formula	space group	system	functional	remark	result	measured
AlOCl	Pca21, No. 29	2D sheet, 1 monolayer	r²SCAN+D3(BJ)	-	electron band mass 0.52 mₑ	-
Li3Lu3Se5S	Cm, No. 8	-	HSE06	-	θD from the mean sound velocity 255.9 K	-
CuAlSe2	P42/m	-	r2SCAN	-	atomic volume 26.4 Å3/atom	CuAlSe2 (I-42d): volume = 21.54 Å³/atom (diffraction)
RhBi2 (010)	P21/c, No. 14	3.4 Å thick film	PBEsol	-	work function φ 4.35 eV	-
Ba6Bi3O2	I4/mmm, No. 139	neutral vacant O site (Vac_O), 33-site supercell	PBEsol	-	electronic density of states near the Fermi level (within about 0.4 eV) 0.450 states/eV per atom	-
HfPt3S8	C2/m, No. 12	substitutional Bi impurity at the Pt site (Bi_Pt) (site 2 of 2), 1 of 9 replaced	rVV10	doubtful	energy of substitution 0.99 eV	-
MgRh2 (10-10)	P63/mmc, No. 194	4.4 Å thick film	HSE12	-	theoretical energy gap 0.00 eV	-
Ru4IrRhCo8	Pm	-	PBEsol	-	electronic density of states near the Fermi level (within about 0.4 eV) 1.332 states/eV per atom; spin polarization ratio near the Fermi energy -21.65 %; largest atomic spin magnetic moment 1.600 μB; formation energy referenced to the R3m phases of Ru2IrCo4 and Ru2RhCo4 -1.967 meV per atom	-